First-principles data

At the SOGGA level, ordered Zr0.5Ti0.5F3 (Fm-3m) (remark: not the ground state) shows a density of states within about 0.4 eV of the Fermi level of 0.440 states/eV per atom, a spin polarisation near the Fermi level of 92.08 % and a largest spin moment on one atom of 1.421 μB.
At the PBEsol+D3(BJ) level, KAgF2 (P63/mmc) (remark: doubtful: it includes the strain energy of another functional's geometry) shows a formation energy of -1.8 eV/atom.
According to DFT-LDA, AgCu5 (P-62m) has a density of states within about 0.2 eV of the Fermi level of 0.296 states/eV per atom.
According to HSE03, Ba2SrAl2As4 (C2/m) (on the lattice of Ba2CaAl2As4) has a computed smallest direct gap of 0.652 eV.
According to HSE, AgIn2PSe2 (I-4m2) (+0.5% biaxial strain in the (001) plane) has a volume of 27 Å³/atom.
According to r²SCAN, Fe2GaV (Fm-3m) (-1.5% biaxial strain in the (001) plane) has a lowest optical phonon at the zone centre (negative if imaginary) of 227.8 cm⁻¹.
According to PET-OMat-S (machine-learned potential), ordered TiAgCuIn0.5Al0.5 (P-4m2) has a volume of 16 Å³/atom.
At the PET-MAD-S 1.6 (machine-learned potential) level, CsKHgF6 (P3m1) (on the lattice of CsRbHgF6) (remark: without LO-TO splitting) shows a highest zone-center phonon of 454 cm-1.
According to r²SCAN, CrFe4Co (F-43m) (on the lattice of CrFe4Pd) has a lowest optical phonon at the zone centre (negative if imaginary) of 70.93 cm⁻¹.
According to HSE, CdIn2SiAs3P (Cm) has a highest zone-centre vibration of the computed cell of 442.7 cm⁻¹ and an energy of mixing from CdIn2SiAs4 and CdIn2SiP4 in the I-42m structure of 3.066 meV/atom.
At the GGA-PBEsol level, ordered Mg0.25Cd0.5Hg0.25O (Cmmm) shows a formation energy of -1.2 eV/atom.
At the r²SCAN level, Nb2W2C3 (Imm2) shows a density of states within about 0.2 eV of the Fermi level of 0.415 states/eV per atom.
According to GGA-PBEsol, ScFeO3 (R-3c) has a computed band gap of 0.0 eV.
According to MVS, FeCoNiPt (Pmmm) has a computed band gap of 0.0 eV.
At the optB86b-vdW level, NiCu2In (P4/mmm) shows a volume of 14 Å³/atom.
At the r²SCAN level, ordered Ba2Sn0.5Si0.5Se4 (Pm) shows a computed smallest direct gap of 2.044 eV.
According to HSE, Ti3Zn2Cd (Cmmm) has a density of states within about 0.2 eV of the Fermi level of 0.430 states/eV per atom, a spin polarisation near the Fermi level of 17.84 % and a largest spin moment on one atom of 0.997 μB.
According to HSE, Ca4PI5 (C2/m) has a formation energy of -1.8 eV/atom.
According to DFT-LDA, CaBiTe3 (C2/m) has a volume of 39 Å³/atom.
At the optB86b-vdW level, Ag2HgGeS4 (I-42m) (-2% biaxial strain in the (001) plane) shows a computed band gap of 0.3 eV.
According to HSE, ordered In0.25Al0.75P0.5Sb0.5 (R3m) (+1.5% biaxial strain in the (0001) plane) has a lowest optical phonon at the zone centre (negative if imaginary) of 46.39 cm⁻¹.
At the BLYP level, GaVO4 (gallium vanadate) (I-4) shows a formation energy of -2.3 eV/atom.
At the GGA-PBEsol level, β-silicon nitride (P6_3/m) (at 9 GPa) shows a lowest optical phonon at the zone centre (negative if imaginary) of 166.2 cm⁻¹, a mean lattice thermal conductivity at 300 K of 132.4 W/(m K), a lattice thermal conductivity across the c axis at 300 K of 85.92 W/(m K), a lattice thermal conductivity along the c axis at 300 K of 225.5 W/(m K) and a mean lattice thermal conductivity at 300 K with a single isotope of each element of 137.3 W/(m K). Measurements on Si3N4 (P63/m) at ambient pressure find a thermal conductivity of 20 W/(m K) (ceramic, 298 K, hot-pressed 1900 °C, 4 wt% Y2O3 additive) and a thermal conductivity of 69 W/(m K) (in the basal plane, 300 K). Measurements on Si3N4 (β, P63/m) at ambient pressure find a thermal conductivity of 180 W/(m K) (single crystal, along c, single grain within a sintered ceramic, thermoreflectance microscopy).
According to r2SCAN+D3(BJ), Rb2SO2F4 (I4/mmm) has an electron effective mass of 0.80 m_e.